Computed values

crystal; symmetry; case; functional; remark; result; lab value
Ba3SrTe2Se2; R-3m, No. 166; -; r²SCAN+rVV10; -; cell volume per atom 38 Å³ per atom; -
Cu11Hg6ZnSn5BTe24; P1, No. 1; -; HSEsol; with spin-orbit coupling; energy above the convex hull of competing phases 21 meV per atom; -
Cs2MgBr2Cl2; I4/mmm, No. 139; -; r2SCAN; -; "rigidity modulus 8 GPa; Young's modulus E 20 GPa"; -
AgMg3Pd(PO4)3; C2/c, No. 15; -; G0W0 from r²SCAN (with r²SCAN's spin-orbit coupling added); -; "theoretical direct bandgap Eg,dir (G0W0 with SOC) 3.78 eV; theoretical energy of the minimum direct gap above Eg in G₀W₀ with SO coupling 0.01 eV"; -
Tl2WO6; P321, No. 150; -; r2SCAN; -; energy of sulphidation by H2S -7.48 eV per H₂S; -
Li3MgCd2Te3Br3; Pmn21, No. 31; -; evGW0 from r²SCAN; -; minimum direct band gap (evGW0) 2.79 eV; -
PbLa3W6O24; P1, No. 1; -; HSE06; -; theoretical bandgap 2.3 eV; -
CaRh2ZnP (1 1 1); P4/nmm, No. 129; -; r2SCAN; -; specific surface energy 1.2 J/m^2; -
Ag8PbMg16CdGa6S32; P222, No. 16; -; r²SCANh; -; magnetic moment per atom 0.0 μ_B/atom; -
TlPO3; P-421c; (001) surface; r2SCAN; -; specific surface energy 0.1 J/m^2; -
ZrS (zirconium monosulfide); C2/m, No. 12; -; r2SCAN; -; cell volume per atom 20 Å³ per atom; ZrS (P4/nmm): volume = 19.88 Å³/atom (diffraction)
Fe5Ge4; I4/m, No. 87; -; r2SCAN; -; theoretical bandgap 0.0 eV; -